[HSE06+D3] ordered InTe0.5S0.5 (space group R3m), atomically thin sheet, 1L (remark: doubtful): E_vac − E_VBM = 6.1 eV
[HISS] BaCdOS (space group P6_3mc), (11-20) face, 6.3 Å thick film: E_vac − E_VBM = 5.6 eV
[HISS] AgInSe2, (11-20) film, about 9 Å thick (on the ordered crystal's own axes), with S for the outermost Se: E_vac − E_VBM = 6.4 eV
[r2SCAN+rVV10] MgVO3 (space group Cmcm), (010) surface, 10.1 Å film: E_vac − E_VBM = 5.2 eV
[r2SCAN meta-GGA] wurtzite manganese(II) telluride (space group P6_3mc), (11-20) face, 8.9 Å thick film (remark: not the ground state): E_vac − E_VBM = 4.9 eV [observed: MnTe (P63mc): ionisation energy = 5 eV (film, UPS work function plus XPS valence-band maximum)]
[HSE06 hybrid DFT] ordered Mg0.5Cd0.25Zn0.25Se (space group I-42m), (100) face, 14.8 Å thick film: E_vac − E_VBM = 6.6 eV
[HSE06 hybrid DFT] BaSr2RhO5 (space group Immm), (100) surface, 7.6 Å film: E_vac − E_VBM = 3.8 eV
[HISS] GdCuO2 (space group R-3m), (11-20) face, 3.6 Å thick film: E_vac − E_VBM = 5.7 eV
[r2SCAN meta-GGA] BaYAgSe3 (space group Cmcm), (110) face, 12.1 Å thick film: E_vac − E_VBM = 4.9 eV
[HISS+SOC] NaSr3Sb2H (space group Immm), (010) surface, 12.2 Å film: E_vac − E_VBM = 2.7 eV
[DFT (PBEsol)] Mg2MnCl6, sheet: E_vac − E_VBM = 6.2 eV
[HSE06 hybrid DFT] ordered Mg0.2Cd0.4Hg0.4S (space group I-4m2), (100) face, 6.2 Å thick film: E_vac − E_VBM = 6.2 eV
[HSE06 hybrid DFT] NaYTl2Cl6 (space group R-3), (11-20) face, 11.3 Å thick film: E_vac − E_VBM = 7.5 eV
[r2SCAN+SOC] Ba2AgAuAs2 (space group P-6m2), (11-20) face, 9.1 Å thick film: E_vac − E_VBM = 3.5 eV
[HSE06+D3(BJ)] GaSe (gallium(II) selenide) (space group C2/m), atomically thin sheet, 1L: E_vac − E_VBM = 6.0 eV [observed: GaSe (phase not stated): ionisation energy = 5.4 eV]
[DFT (PBEsol)] CsPbCl2Br (space group P4/mbm), (100) face, 7.7 Å thick film: E_vac − E_VBM = 6.0 eV